rhombohedral barium titanium oxide in R3m, -2.4% biaxial strain in the (0001) plane / r2SCANh / calculated minimum direct energy gap: 3.847 eV [experiment: unstrained BaTiO3 (tetragonal, P4mm): smallest direct gap = 3.05 eV (single crystal, 298 K, from k^2 extrapolation, optical absorption edge)]
Be2AsI in P3m1 / GW (G0W0 from PBE) / calculated minimum direct energy gap: 3.168 eV
TiO2 in P3221 / r2SCAN / calculated minimum direct energy gap: 3.889 eV [experiment: TiO2 (anatase, I41/amd): smallest direct gap = 3.5 eV]
rutile-type zirconium oxide in P42/mnm, +2.4% biaxial strain in the (100) plane / HSE06@PBE / calculated minimum direct energy gap: 5.421 eV [experiment: unstrained ZrO2 (monoclinic, P21/c): smallest direct gap = 5.3 eV (electron energy loss spectroscopy)]
Ba2SbVO6 in Amm2, on the lattice of Pb2SbVO6 / PBE / calculated minimum direct energy gap: 1.966 eV
CdSe in P63mc, on the lattice of CdS / PBE / calculated minimum direct energy gap: 0.941 eV [experiment: unstrained CdSe (P63mc): band gap = 1.7 eV (bulk)]
InGaZnO4 in R3m, +2.4% biaxial strain in the (0001) plane / PBE / calculated minimum direct energy gap: 1.057 eV [experiment: unstrained InGaZnO4 (R-3m): band gap = 3.27 eV (powder, optical gap)]
Sb4Se3Te3 in Pm, -3% uniaxial strain along [100], other dimensions held / PBE+D3(BJ) / calculated minimum direct energy gap: 0.419 eV
NaLiIr2O4 in P2/m, -2.4% biaxial strain in the (010) plane / HSE06@PBE / calculated minimum direct energy gap: 3.204 eV
AlB3P4 in Imm2 / LDA / calculated minimum direct energy gap: 0.860 eV
GeSi2N4 in Pm / RPBE / calculated minimum direct energy gap: 3.918 eV
Cd2SSe in P3m1 / LAK / calculated minimum direct energy gap: 1.383 eV
T1-phase sodium niobium oxide / PBE+D2 / calculated minimum direct energy gap: 1.875 eV [experiment: NaNbO3 (Pbcm): smallest direct gap = 4.45 eV (295 K, spectroscopic ellipsometry)]
Ge2Si5 in Cm, at 2 GPa / PBEsol / calculated minimum direct energy gap: 0.556 eV
parascandolaite (potassium magnesium trifluoride) / GW (G0W0 from PBE) / calculated minimum direct energy gap: 11.83 eV
nitratine (nitrate of soda) in R-3c, +1.5% biaxial strain in the (11-20) plane / LDA / calculated minimum direct energy gap: 3.153 eV
LaNbO4 in I41/a, +0.5% biaxial strain in the (001) plane / PBE / calculated minimum direct energy gap: 4.208 eV [experiment: LaNbO4 (C2/c): optical gap = 4.35 eV (from a fit that allows for excitons, at an unstated temperature, by diffuse reflectance, on a powder)]
InAl2GaS6 in R3 / HSE06@PBE / calculated minimum direct energy gap: 2.960 eV
ordered Al0.5Ga0.5F3 in R-3, +2.25% biaxial strain in the (0001) plane, other dimensions held / PBE / calculated minimum direct energy gap: 5.533 eV
In2GaN3 in P-3m1 / PBE0@PBE / calculated minimum direct energy gap: 2.468 eV
tin(IV) sulfide (SnS2), sheet / HSEsol / calculated minimum direct energy gap: 2.686 eV
In4TeSe2S in P3m1 / GW (G0W0 from PBEsol) / calculated minimum direct energy gap: 0.690 eV
Pb2TiSnO6 in P4/mmm, on the lattice of Ca2TiSnO6 / optB88-vdW / calculated minimum direct energy gap: 1.855 eV
ordered GaP0.25As0.75 in Cm / GW (G0W0 from PBE) / calculated minimum direct energy gap: 1.230 eV [experiment: GaP0.25As0.75 (alloy, F-43m): band gap = 1.72 eV (film, photoluminescence)]
Mg5ZnO6 in C2/m, -3.6% uniaxial strain along [100], other dimensions held / PBEsol / calculated minimum direct energy gap: 4.167 eV
Ge2Si in I-4m2, +1% biaxial strain in the (110) plane / PBE0@PBE / calculated minimum direct energy gap: 1.647 eV
Mg3CdS4 in P-43m / GLLB-SC / calculated minimum direct energy gap: 4.899 eV
lanthanum lutetium oxide (LaLuO3) in P3m1 / r2SCAN / calculated minimum direct energy gap: 4.939 eV [experiment: LaLuO3 (Pnma): optical gap = 5.6 eV (at an unstated temperature, on a single crystal)]
wurtzite MgTe in P63mc, +3% uniaxial strain along [1-100] / HSE06@PBE / calculated minimum direct energy gap: 3.164 eV [experiment: unstrained MgTe (β, wurtzite, P63mc): band gap = 3.49 eV (direct)]
germanium(II) oxide (GeO) in Pmn21 / rev-vdW-DF2 / calculated minimum direct energy gap: 1.986 eV
GeSi5 in P3m1, +2.25% biaxial strain in the (0001) plane / GW (G0W0 from PBE) / calculated minimum direct energy gap: 1.413 eV
ZrGeSi2O8 in C2/m, at 8 GPa / HSE06@PBE / calculated minimum direct energy gap: 5.234 eV